[vdW-DF3-opt2] GeSb4Se7 (space group #164), under 2 GPa: volume per atom = 25.0 Å^3/atom
[HSEsol] Hf4AuCu2Ga intermetallic (space group #166): volume per atom = 17.5 Å^3/atom
[r2SCAN meta-GGA] Ca2BiPO6 (space group #36): volume per atom = 14.1 Å^3/atom
[MACE-MPA-0 (machine-learned potential)] Cs2MgSi (space group Cmcm): volume per atom = 42.7 Å^3/atom
[GGA-PBEsol] TiPd2Ag4 intermetallic (space group #12), [010] axis strained uniaxially by +0.5%: volume per atom = 15.8 Å^3/atom
[HSE06 hybrid DFT] wurtzite ZnPo, (0001) biaxial strain, ε = +1%: volume per atom = 32.5 Å^3/atom [expt.: unstrained ZnPo (F-43m): volume 31.39 Å³/atom (diffraction)]
[GGA-PBEsol] FrKGaAgCl6 (space group #216): volume per atom = 25.7 Å^3/atom
[r2SCAN meta-GGA] CaWO4 (space group I41/a), +1% biaxial strain in the (100) plane: volume per atom = 13.2 Å^3/atom [expt.: unstrained CaWO4 (I41/a): volume 13.03 Å³/atom (diffraction)]
[r2SCAN meta-GGA] Ga5AlB2N8 (space group P3m1): volume per atom = 10.0 Å^3/atom
[DFT-LDA] Pb2SeS (space group P4/mmm): volume per atom = 25.8 Å^3/atom
[r2SCAN meta-GGA] NaBiHf2O6 (space group C2/m): volume per atom = 16.5 Å^3/atom
[rev-vdW-DF2] Zr2I4BrCl (space group #6): volume per atom = 35.2 Å^3/atom
[MACE-MPA-0 (machine-learned potential)] zirconium vanadium telluride ZrV2Te4 (space group #8): volume per atom = 25.4 Å^3/atom
[r²SCAN+D3(BJ)] TaNb2S3Se3 (space group #156): volume per atom = 20.6 Å^3/atom
[PET-MAD-S 1.6+D3(BJ) (machine-learned potential)] Ga3AlSe3S (space group #156), (0001) biaxial strain, ε = -1.5%: volume per atom = 23.1 Å^3/atom
[MACE-MPA-0 (machine-learned potential)] Ta3Sn intermetallic (space group #223), under 8 GPa: volume per atom = 17.9 Å^3/atom [expt.: Ta3Sn (Pm-3n) at ambient pressure: volume 18.36 Å³/atom (diffraction)]
[r2SCAN meta-GGA] Mn2IrCo2PdGa2 (space group #47): volume per atom = 13.1 Å^3/atom
[HSE06 hybrid DFT] Ca8BiPTe4Br2 (space group C222): volume per atom = 31.0 Å^3/atom
[GGA-PBEsol] Cd4GeSiO8 (space group #10), (010) biaxial strain, ε = +1.6%: volume per atom = 11.4 Å^3/atom
[GGA-PBEsol] RhZn7 intermetallic (space group #225): volume per atom = 13.6 Å^3/atom
[r2SCAN meta-GGA] scandium zinc aluminum oxide ScZn3AlO6 (space group #160): volume per atom = 11.2 Å^3/atom
[DFT-LDA] FeNiCu2 (space group I-4m2): volume per atom = 10.7 Å^3/atom
[HSE06 hybrid DFT] PtIrNi intermetallic (space group #156) (remark: doubtful): volume per atom = 14.0 Å^3/atom
[TPSS] Ta3Au (space group Cmmm), at 8 GPa: volume per atom = 17.1 Å^3/atom [expt.: Ta3Au (Pm-3n) at ambient pressure: volume 17.78 Å³/atom (diffraction)]